Calculated properties

Q: What does HSE06 give for the (11-20) face of SnHgSr (P6_3mc) (9.8 Å thick) (remark: doubtful: it includes the strain energy of another functional's geometry)?
A: The surface energy σ is 0.70 J m⁻².

Q: What does SevenNet-l3i5 (machine-learned potential) give for Ir2CeGe2 (P4/nmm)?
A: The formation energy from the elements is -0.78 eV per atom.

Task: estimate the optB88-vdW result for the (10-10) surface of RuCu2Al6 (P-3m1) (10.5 Å film).
Answer: density of states within about 0.2 eV of the Fermi energy 0.454 states/eV per atom

Q: What does PBEsol give for a neutral Ni-site vacancy (next to 8 Al, 5 Ni and 1 Pt) in Al4Ni3Pt (I4/mmm) (32-atom simulation cell, with respect to the elemental phases)?
A: The defect formation energy is 1.12 eV.

Q: What does HSE06 give for Zr incorporated on the Sc sublattice (site 2 of 2) in SnCdSc2O6 (R3) (site fraction 1/8) (remark: doubtful: it includes the strain energy of another functional's geometry)?
A: The ΔE_sub is 1.58 eV.

Task: estimate the PBEsol result for the (1 1 0) face of GaRhFeZr (F-43m) (8.6 Å thick).
Answer: vacuum work function 4.29 eV

Task: estimate the r2SCAN result for Cu2PdCo5O2 (I4/mmm).
Answer: formation energy from the elements -0.06 eV per atom

Task: estimate the r2SCAN+SOC result for a neutral Bi-site vacancy (site 1 of 2) in BiInNi2 (P-6m2) (36-atom simulation cell, with respect to the elemental phases).
Answer: defect formation energy 1.85 eV

Q: What does HSE06 give for CuWTi2 (P4/mmm) (remark: doubtful: it includes the strain energy of another functional's geometry)?
A: The formation energy from the elements is 0.00 eV per atom.

Task: estimate the r2SCAN+rVV10+SOC result for MgBa2S2I2 (I4/mmm).
Answer: calculated minimum direct energy gap 3.095 eV

Task: estimate the PBEsol result for Al incorporated on the Ga sublattice (next to 8 Ga, 2 Mg and 2 Zn) in ordered Mg0.5Zn0.5Ga3 (P4/mmm) (site fraction 1/24).
Answer: density of states within about 0.4 eV of the Fermi energy 0.365 states/eV per atom

Task: estimate the DD-r2SCANH result for vanadium incorporated on the Sn sublattice in orthorhombic perovskite cadmium metastannate (site fraction 1/8) (remark: doubtful).
Answer: calculated maximum bandgap in the neighbourhood of the Fermi energy 3.160 eV
Experiment gives undoped CdSnO3 (Pnma) an optical gap of 3.0 eV (at an unstated temperature).

Q: What does PBEsol give for a neutral Nb-site vacancy in Heusler AlCo2Nb (Fm-3m) (calculated in a cell of 32 atoms)?
A: The density of states within about 0.4 eV of the Fermi energy is 0.611 states/eV per atom, the net spin magnetisation per cell is 10.96 μ_B and the largest atomic spin magnetic moment is 0.824 μ_B.

Q: What does TM give for neutral antisite Pt on the Br sublattice in PtCs2Cl2Br2 (Pmm2) (28-atom simulation cell, with respect to the elemental phases) (remark: doubtful: it includes the strain energy of another functional's geometry)?
A: The defect formation energy is 5.54 eV.

Task: estimate the r2SCAN result for Ge incorporated on the P sublattice (next to 2 Al and 2 Ga) in ordered Ga0.25Al0.75P0.5Sb0.5 (Cm) (site fraction 1/12) (remark: doubtful).
Answer: ΔE_sub 1.50 eV

Q: What does r2SCAN give for the (1 0 0) face of Zn2BeMgO4 (I-42m) (6.6 Å thick)?
A: The average distance from each atom to its closest neighbor is 1.755 angstrom, the geometric slab thickness excluding atomic radii is 6.347 angstrom and the shortest interatomic contact is 1.582 angstrom.

Task: estimate the r2SCAN+SOC result for a neutral S-site vacancy (next to 2 Ta and 1 W) in a sheet of WTaS2Se2 (calculated in a cell of 36 atoms) (remark: doubtful: the average over energy may be far from the value at the Fermi level itself, and can even change the other way).
Answer: density of states within about 0.4 eV of the Fermi energy 0.298 states/eV per atom

Q: What does PBEsol give for a (100) film of Ru5Rh (about 12 Å thick ({10-11} on the underlying hexagonal axes))?
A: The a-axis length is 2.689 angstrom, the cell parameter along the b axis is 9.708 angstrom, the average distance from each atom to its closest neighbor is 2.577 angstrom and the out-of-plane distance between the outermost atoms is 10.38 angstrom.

Task: estimate the r2SCAN+D3(BJ) result for ordered IrIn0.2Ga0.8 (P4/mmm).
Answer: density of states within about 0.2 eV of the Fermi energy 0.246 states/eV per atom

Q: What does LAK give for neutral F in an interstitial position in Si9C (I-4) (30-atom simulation cell, Si-rich chemical potentials) (remark: doubtful: it includes the strain energy of another functional's geometry)?
A: The defect formation energy is -1.26 eV.

Task: estimate the B1WC result for vanadium incorporated on the S sublattice in gallium(II) sulfide (R-3m) (doped with 25% vanadium) (remark: doubtful: the moment doesn't fit the electron count, so bands are partly filled on this k-mesh).
Answer: calculated occupied-unoccupied gap 0.000 eV, net spin magnetisation per cell 2 μ_B and largest atomic spin magnetic moment 1.753 μ_B

Task: estimate the MACE-MPA-0 (machine-learned potential) result for Au substituting for Ru (14-fold site) in CaNb2Ru3 (P4/mmm) (1 in 12).
Answer: ΔE_sub 1.05 eV

Q: What does r2SCAN give for the (0 0 1) face of mercury sulfide (P4_2/mnm) (12.5 Å thick)?
A: The surface energy σ is 0.28 J m⁻².

Q: What does HSE06 give for the (100) surface of Pt6Ni2Al (C2/m) (8.1 Å film)?
A: The magnetic moment is 0.45 μB per atom.